Calculated properties

rVV10 gives a freestanding sheet of TaWO4 (Cm) (2L) a work function of 7.29 eV.

SCAN+rVV10 gives Mg2NF (Fd-3m) a median energy of the optical transitions of 8.509 eV.

mBEEF gives Sr3Ta2O8 (R-3m) a mean electron mass of 0.46 electron masses.

MS-PBEl gives a (110)-oriented surface of Ti2NbIn (Fm-3m) (11.6-Å-thick slab) a work function of 4.31 eV.

r2SCAN gives Y2Al3Si2 (C2/m) a volume of 19.0 Å³ per atom. In the lab, it shows a volume of 19.11 Å³/atom (293 K, diffraction).

r2SCAN predicts that RbKPtTe2 (Imm2) has a mean electron mass of 0.43 electron masses.

r²SCAN+D3(BJ) gives a freestanding sheet of ordered HfS1.5Se0.5 (P-3m1) (layer number N = 1) an ionization potential of 6.42 eV.

r²SCAN+rVV10 gives the Li_Ag defect in Y2AgSn (P4/mmm) (1 out of 8) a substitution energy of 0.14 eV.

HSE03 gives the (110) surface of MgSc2Ir (P4/mmm) (13.2 Å film) a density of states within about 0.2 eV of the Fermi level of 0.525 states/eV per atom.

PBEsol predicts that Pd substituting for Rh in Sr3SmRhO6 (R-3c) (1 in 4) has a lattice constant a of 9.727 Å, a lattice constant c of 11.41 Å, a mean distance from the doped site to its 6 nearest neighbours of 2.062 Å and a change in volume per atom of 0.486 %.

HSE06 gives Ag5InSn (P4/mmm) a density of states within about 0.4 eV of the Fermi level of 0.326 states/eV per atom.

SevenNet-0 (machine-learned potential) predicts that the (001) surface of Ti5MnPt6 (Immm) (5.9 Å film) has a surface energy of 1.45 J/m².

PBEsol predicts that a (010)-oriented surface of W2TiVO8 (Imm2) (10.1-Å-thick slab) (remark: doubtful) has a net moment of 0.08 μB per atom.

r2SCAN predicts that the Sn_Ga defect in GaVO4 (Cmcm) (1 out of 6) has a computed widest gap near the Fermi level of 3.151 eV and a computed gap between filled and empty levels of 0.162 eV.

HSE06+D3(BJ) gives ordered InSbTe2.5S0.5 (Cm) a volume of 28.9 Å³ per atom.

r2SCAN predicts that PrNi4Cd (F-43m) has a density of states within about 0.4 eV of the Fermi level of 1.132 states/eV per atom, a spin polarisation near the Fermi level of 67.30 % and a largest spin moment on one atom of 1.893 μB.